crystal & symmetry & system & theory & remark & result & experiment \\
\hline
Be$_{5}$S$_{4}$Se & I$\bar{4}$m2 & - & GGA-PBEsol & without LO-TO splitting & ω$_{max}$(Γ) 654 cm⁻¹ & - \\
SiC (silicon carbide) & Cm & +1.6% strain along the [010] axis, no transverse cell relaxation & GFN1-xTB (tight binding) & doubtful: it relaxed to a cell whose proportions differ from the given one's by over 8% & D(E) averaged from about 0.2 eV below to about 0.2 eV above E$_{F}$ 0.316 states/eV per atom; strain energy 2.281 meV per atom; uniaxial stress (tension positive) 3.956 GPa & - \\
BaSrTi$_{2}$O$_{6}$ (BST50) & P4/mmm & +4.5% [110]/[001] shear strain & GGA-PBE & - & strain energy 9.059 meV per atom; shear stress 5.110 GPa & - \\
TiSi$_{2}$O$_{6}$ & C222 & at 4 GPa & HSE03 & - & calculated band gap 5.71 eV & - \\
KInBrI & R3m & at 1.5 GPa & GGA-PBEsol & - & average volume per atom 35.7 A^3/atom & - \\
Zn$_{2}$PbSn & Pm & (001) biaxial strain, ε = -1% & GGA-PBE & - & longest Sn bond length in the first coordination shell 3.143 Å; relative change in the (001) interplanar spacing 0.895 % & - \\
Ca$_{2}$TiVO$_{6}$ & P4/mmm & - & HSE & - & calculated band gap 0.00 eV & - \\
rock-salt rubidium bromide & Fm$\bar{3}$m & at 1 GPa & PW91+SOC & - & calculated direct band gap 4.288 eV & RbBr (Fm-3m) at ambient pressure: band gap 7.5 eV (at an uncertain temperature) \\
TiCrSe$_{2}$ & P$\bar{3}$m1 & - & PET-OMat-S (machine-learned potential) & - & bulk modulus K 72 GPa & - \\
MgZnO2 & P3m1 & P3m1 order with 50% unlike pairs & rigid-ion Morse (force field) & - & E − E(P3m1 order, 38% unlike pairs) -0.117 meV per atom & - \\
Sc$_{3}$AlO$_{6}$ & R3 & - & LDA & doubtful & harmonic average of the effective mass of holes over crystal directions 1.330 m_0 & - \\
vacancy-ordered double perovskite cesium chloroplatinate & - & (001) biaxial strain, ε = +0.75% & GGA-PBEsol & without LO-TO splitting & ω$_{max}$(Γ) 334 cm⁻¹ & unstrained Cs2PtCl6 (Fm-3m): highest zone-centre phonon 338.9 cm⁻¹ (low-temperature Raman) \\
L12 PaIr$_{3}$ & - & +2.4% biaxial strain in (001), no Poisson relaxation & PET-MAD-S 1.6 (machine-learned potential) & - & strain energy 35.44 meV per atom; mean in-plane stress (negative in compression) 13.24 GPa & - \\
TaTiN & P4/nmm & (100) biaxial strain, ε = +1% & r²SCAN & - & calculated band gap 0.00 eV & - \\
rutile NiF2 & P42/mnm & - & MACE-MPA-0 (machine-learned potential) & - & average volume per atom 11.3 A^3/atom & volume 11.11 Å³/atom (diffraction) \\
2H-tungsten ditelluride & P6$_{3}$/mmc & - & optB88-vdW & - & elastic constant C$_{33}$ 40.67 GPa; elastic constant C$_{44}$ 13.95 GPa; ν$_{VRH}$ 0.212 & - \\
TiNbO$_{4}$ & P2$_{1}$/c & - & GGA-PBE & - & theoretical density 5.448 g/cm³; mean nearest-neighbour distance 2.033 Å; lattice parameter a 4.993 Å; b 5.006 Å; c 4.995 Å; conventional unit cell angle β 90.05 ° & - \\
Si$_{11}$GeN$_{16}$ & P1 & uniaxial strain ∥ [001]: +2% & GLLB-SC & - & calculated band gap 6.65 eV & - \\
TaNbO5 & Imma & - & GGA-PBEsol & doubtful: it includes the strain energy of another functional's geometry & heat of formation -2.84 eV atom⁻¹ & - \\
InGaSeTe & R3m & (0001) biaxial strain, ε = -1.2% & PBE+D3(BJ) & without LO-TO splitting & ω$_{max}$(Γ) 254 cm⁻¹ & - \\
B2 LaMg & - & - & GGA-PBEsol & - & D(E) averaged from about 0.2 eV below to about 0.2 eV above E$_{F}$ 1.006 states/eV per atom; mean Fermi velocity ⟨v$_{F}$⟩ 3.755 10⁵ m/s & - \\
InSbTe3 & Immm & - & GGA-PBEsol & doubtful & D(E) averaged from about 0.2 eV below to about 0.2 eV above E$_{F}$ 0.403 states/eV per atom & - \\
CdHg2Te3 & C2 & -1.5% uniaxial strain along [100] & HSE06@PBE & - & calculated band gap 1.37 eV & - \\
Ag$_{5}$PS$_{4}$Cl$_{2}$ & Amm2 & - & PBE0@PBE & - & calculated band gap 3.34 eV & band gap 2.71 eV (powder, UV-vis-NIR diffuse reflectance) \\